First-principles data

formula; symmetry; case; method; remark; result; experiment
Sc3CoB2C2; Imm2, orthorhombic; +0.5% (010) biaxial strain; PBEsol; -; "a 3.496 Å; lattice parameter b 4.393 Å; lattice parameter c 12.19 Å; crystal density 4.247 g cm⁻³; mean nearest-neighbor separation 1.915 Å; minimum distance from Co to its nearest neighbors 2.056 Å"; -
TaMoS4; Pm, monoclinic; -1.2% (001) biaxial strain; PBE+D3(BJ); -; "a 5.547 Å; lattice parameter b 3.196 Å; lattice parameter c 6.182 Å; crystal density 6.441 g cm⁻³; mean nearest-neighbor separation 2.414 Å; minimum distance from Mo to its nearest neighbors 2.408 Å"; -
SnSi5C6; P3m1, trigonal; uniaxial strain ∥ [11-20]: +3%; LDA; -; "a 3.151 Å; lattice parameter c 15.47 Å; crystal density 4.061 g cm⁻³; mean nearest-neighbor separation 1.892 Å; minimum distance from Si to its nearest neighbors 1.845 Å; largest Si–ligand distance in the first coordination shell 1.945 Å"; -
CsB2VO6; Pmn21, orthorhombic; -; PBE+U; -; "a 7.401 Å; lattice parameter b 4.534 Å; lattice parameter c 9.342 Å"; -
W3MoSe4Te4; Pm, monoclinic; -; rev-vdW-DF2; -; "a 5.901 Å; lattice parameter b 3.419 Å; lattice parameter c 13.81 Å; crystal density 8.789 g cm⁻³; mean nearest-neighbor separation 2.607 Å; cell angle beta (conventional cell) 91.80 deg"; -
Cu6FeGeS8; F-43m, cubic; at a pressure of 20 GPa; PBEsol; -; "a 9.827 Å; crystal density 5.363 g cm⁻³; mean nearest-neighbor separation 2.108 Å; minimum distance from S to its nearest neighbors 2.038 Å; largest S–ligand distance in the first coordination shell 2.171 Å; volumetric change -14.67 %"; -
Pt3PdSi4; Pm, monoclinic; +2% (010) biaxial strain; PBEsol; -; "a 5.686 Å; lattice parameter b 3.482 Å; lattice parameter c 6.077 Å; crystal density 11.10 g cm⁻³; mean nearest-neighbor separation 2.439 Å; minimum distance from Pd to its nearest neighbors 2.445 Å"; -
MnSiN2; Pna21; +1% biaxial strain in the (010) plane; r2SCAN; -; "a 5.289 Å; lattice parameter b 6.399 Å; lattice parameter c 5.126 Å; crystal density 4.252 g cm⁻³; mean nearest-neighbor separation 1.833 Å; minimum distance from N to its nearest neighbors 1.739 Å"; "MnSiN2 (Pna21): a = 5.268, b = 6.513, c = 5.074 Å (293 K, powder XRD, on the paper's own axes); unstrained MnSiN2 (β-NaFeO2 type, Pna21): density 4.22 g/cm³ (directly measured, not X-ray)"
CdNi4O7; C2/c, monoclinic; -; PBE+U; -; "a 13.26 Å; lattice parameter b 9.656 Å; lattice parameter c 5.251 Å; cell angle beta (conventional cell) 109.7 deg"; -
tetragonal CdP2; -; -; r2SCAN; -; "a 5.311 Å; lattice parameter c 19.85 Å; crystal density 4.136 g cm⁻³; mean nearest-neighbor separation 2.294 Å; d_min(Cd–any atom) 2.553 Å"; "a = 5.29, c = 19.74 Å (tetragonal, ZnP2 type); CdP2 (α, Pna21): density 4.19 g/cm³ (single crystal, directly measured density)"
Tm3V2Ga6; Pmmn, orthorhombic; -; PBE; -; "a 5.604 Å; lattice parameter b 9.171 Å; lattice parameter c 8.097 Å"; -
Ni9Zn3O16; C2, monoclinic; -; PBE+U; -; "a 8.040 Å; lattice parameter b 7.945 Å; lattice parameter c 8.934 Å; cell angle beta (conventional cell) 90.40 deg"; -
LiFePO4; Pnma; -; PBE; not the ground state; "a 10.41 Å; lattice parameter b 6.035 Å; lattice parameter c 4.733 Å; crystal density 3.522 g cm⁻³; mean nearest-neighbor separation 1.705 Å; d_min(Fe–any atom) 2.058 Å"; a = 10.337, b = 6.011, c = 4.695 Å (olivine, Pnma setting, X-ray powder diffraction, on the paper's own axes), density 3.6 g/cm³ (triphylite)
PtPdGeSi; Pmn21, orthorhombic; uniaxial strain ∥ [001]: +1%; PBEsol; -; "a 3.551 Å; lattice parameter b 5.688 Å; lattice parameter c 6.110 Å; crystal density 10.82 g cm⁻³; mean nearest-neighbor separation 2.449 Å; minimum distance from Pd to its nearest neighbors 2.480 Å"; -
GeBiSbTe4; R3m, rhombohedral; uniaxial strain ∥ [1-100]: -0.8%; rev-vdW-DF2; -; "a 4.298 Å; lattice parameter c 40.23 Å; crystal density 7.035 g cm⁻³; mean nearest-neighbor separation 3.013 Å; minimum distance from Ge to its nearest neighbors 2.892 Å; largest Ge–ligand distance in the first coordination shell 3.074 Å"; -
D019 Fe3Sn; P63/mmc, hexagonal; non-spin-polarized; PBE; -; "a 5.333 Å; lattice parameter c 4.169 Å; crystal density 9.258 g cm⁻³; mean nearest-neighbor separation 2.515 Å"; Fe3Sn (D0_19, P63/mmc): a = 5.46, c = 4.36 Å (phase stable 760-900 C)
TaNbO5; P1, triclinic; P1-type order, 67% pairs of dissimilar atoms; PBE; -; "a 5.530 Å; lattice parameter b 6.785 Å; lattice parameter c 8.673 Å"; -
MoReS2Te2; -; sheet; PBEsol; -; "a 3.236 Å; lattice parameter b 5.725 Å; mean nearest-neighbor separation 2.480 Å; separation of the outermost nuclei along the surface normal 3.607 Å"; -
HfMoC; P3m1, trigonal; -; PBE; -; "a 3.138 Å; lattice parameter c 5.007 Å; crystal density 11.14 g cm⁻³; mean nearest-neighbor separation 2.188 Å"; -
Ge2SiN4; Pm, monoclinic; +1% (001) biaxial strain; PBEsol; -; "a 7.983 Å; lattice parameter b 3.053 Å; lattice parameter c 7.881 Å; crystal density 4.599 g cm⁻³; mean nearest-neighbor separation 1.791 Å; minimum distance from N to its nearest neighbors 1.738 Å"; -
FeCoB2; P21/m, monoclinic; -; PBE; -; "a 3.956 Å; lattice parameter b 3.010 Å; lattice parameter c 5.273 Å; crystal density 7.215 g cm⁻³; mean nearest-neighbor separation 1.958 Å"; -
Ni3PF12; Im-3m, cubic; -; PBE+U; -; a 7.627 Å; -
HgZn2O3; R3, rhombohedral; -; PBEsol; -; "a 5.779 Å; lattice parameter c 16.74 Å; crystal density 7.803 g cm⁻³; mean nearest-neighbor separation 2.008 Å; minimum distance from Hg to its nearest neighbors 2.177 Å; largest Hg–ligand distance in the first coordination shell 2.286 Å"; -
LaCeCu2Sn2; P-3m1, trigonal; -; PBE; -; "a 4.585 Å; lattice parameter c 8.034 Å; crystal density 7.305 g cm⁻³; mean nearest-neighbor separation 2.866 Å; minimum distance from La to its nearest neighbors 3.376 Å; largest La–ligand distance in the first coordination shell 3.423 Å"; -